First-principles data

Within PBE, GaSc3O6 (space group R3) is found to have a mean atomic volume of 11.5 A^3/atom.
Within rev-vdW-DF2, TiMoSeTe3 (space group P3m1) is found to have a mean atomic volume of 24.9 A^3/atom.
Within PBE, InHF2 (space group P4/mmm) (+1.5% (001) biaxial strain) is found to have a mean atomic volume of 17.2 A^3/atom.
Within PBEsol, InAuO (space group P-42m) (at 4 GPa) is found to have a mean atomic volume of 18.7 A^3/atom.
rocksalt yttrium nitride (-1.6% (001) biaxial strain) was studied in LDA, where its mean atomic volume equals 13.6 A^3/atom. When unstrained YN (Fm-3m) is measured, the volume is 14.50 Å³/atom (diffraction).
Within PET-OMAD-S (machine-learned potential), Nb3TaAs2N2 (space group Cm) is found to have a mean atomic volume of 13.8 A^3/atom.
Within PBE+D3(BJ), lithium tetrabromoaluminate (space group Cmmm) is found to have a mean atomic volume of 24.5 A^3/atom.
NbSiC2 (space group P3m1) was studied in PET-OMat-S (machine-learned potential), where its mean atomic volume equals 12.5 A^3/atom.
CaCl2-type platinum dioxide was studied in PBE, where its mean atomic volume equals 11.0 A^3/atom.
Within PBE+U, EuHfSSe2 (space group Pnma) is found to have a mean atomic volume of 25.3 A^3/atom.
Within PBEsol, WTiO5 (space group I4mm) is found to have a mean atomic volume of 17.4 A^3/atom.
Within PBE, SnSi5C6 (space group P3m1) (+2.4% uniaxial strain along [0001]) is found to have a mean atomic volume of 11.6 A^3/atom.
Within r²SCAN+rVV10, B2Al4N3Sb3 (space group P3m1) is found to have a mean atomic volume of 16.0 A^3/atom.
CoRu3 (space group Imm2) (under uniaxial strain of +3% in the [010] direction) was studied in PBE+rVV10L (remark: doubtful), where its mean atomic volume equals 13.1 A^3/atom.
Co10YLa (space group Pmmm) was studied in PBE, where its mean atomic volume equals 14.2 A^3/atom.
Within PBEsol, ScH3O3 (space group P63/m) is found to have a mean atomic volume of 7.5 A^3/atom.